Computed values

* Ba2HfS4 (space group I4/mmm, No. 139): HSE06 calculated E_g 1.6 eV
* LaOs (space group P6_3/mmc, No. 194): r2SCAN calculated E_g 0.0 eV
* Al9BAsN9 (space group P3m1): HSE06 calculated E_g 1.4 eV
* K2BaSnTe4 (space group I-42m): HSE06 calculated E_g 1.6 eV
* LiPbF3 (space group P4mm): HSE06 calculated E_g 5.2 eV
* Rb2NaAlBi2 (space group Ibam, No. 72): HSE06 calculated E_g 1.0 eV
* KSbO2 (space group C2/c): GW (G0W0 from r2SCAN) calculated E_g 3.8 eV
* Cs2NaBAs2 (space group Immm, No. 71): DD-RSH-CAM with spin-orbit coupling calculated E_g 1.9 eV
* HoBiCd2O6 (space group R3): HSE06 (remark: 4f levels left out) calculated E_g 2.6 eV
* RbBS2 (space group R3m): HSE06 calculated E_g 3.8 eV
* BiCuBr (space group R-3m, No. 166): HSE06 calculated E_g 0.7 eV
* TlAcSe2 (space group P6_3/mmc, No. 194): HSE06 calculated E_g 2.6 eV
* WO2Br2 (space group Fmm2): HSE06 calculated E_g 2.1 eV
* Y2PBr2 (space group P-3m1): r2SCAN+rVV10 calculated E_g 0.0 eV
* ZnSc2Se4 (space group Pnma, No. 62), start: r²SCAN: GW (G0W0 from r2SCAN) calculated E_g 2.6 eV [experiment: ZnSc2Se4 (Fd-3m): band gap 1.35 eV (powder, diffuse reflectance)]
* CsNaAc2O4 (space group P-6m2, No. 187): r2SCAN calculated E_g 3.3 eV